MACE-MPA-0 (machine-learned potential) run on ScAl2B6 (P6/mmm, #191) finished: enthalpy of formation = -0.33 eV/atom
GGA-PBEsol run on TiCrIr6 (P-6m2, #187) finished: DOS near EF (about ±0.2 eV) = 0.516 states/eV per atom, G_Hill = 199.6 GPa, Young's modulus (Voigt–Reuss–Hill average) = 501.8 GPa, second-order elastic constant C11 = 633.2 GPa, second-order elastic constant C12 = 198.0 GPa, second-order elastic constant C13 = 192.4 GPa
PBEsol+DMFT run on Hf4ZrNi5 (P4/mmm, #123) finished: largest long-lived d-shell local moment in the paramagnetic state = 0.092 μ_B, largest instantaneous d-shell magnetic moment = 1.056 μ_B, quasiparticle mass renormalisation = 1.164
HSE06+D3 run on pentaerythritol (C5H12O4), under 4 GPa pressure finished: cell volume per atom = 6.4 A^3/atom; vs experiment: C5H12O4 (I-4) at ambient pressure: volume 7.49 Å³/atom (15 K, diffraction)
PBEsol+DMFT run on manganese (P6_3/mmc, #194) finished: theoretical E_gap = 0.00 eV; vs experiment: Mn (β, P4132): band gap 0 eV (metallic, no gap)
HSE run on CaH2F4 (Fddd, #70) finished: Debye temperature from elastic constants = 458.4 K
optB88-vdW run on Co2AgCu2In (P-6m2, #187) finished: theoretical E_gap = 0.00 eV
LAK run on K5LiSbAs (R3m, #160) (remark: doubtful: it includes the strain energy of another functional's geometry) finished: enthalpy of formation = -0.48 eV/atom
GGA-PBEsol run on MgZrPt (P-62m, #189) finished: minimum optical phonon frequency ω_min at the Γ point (imaginary modes negative) = 82.61 1/cm
GGA-PBEsol run on Mg2In3 (R-3m), -1.5% biaxial strain in the (11-20) plane (remark: doubtful) finished: strain energy = 2.966 meV per atom
r²SCAN run on LiYTi2O6 (R3, #146), using the LiScTi2O6 cell parameters (remark: doubtful) finished: directionally averaged hole effective mass (harmonic mean) = 2.856 m_0
TASK run on Sr2PI (R-3m, #166) (remark: doubtful) finished: directionally averaged hole effective mass (harmonic mean) = 1.114 m_0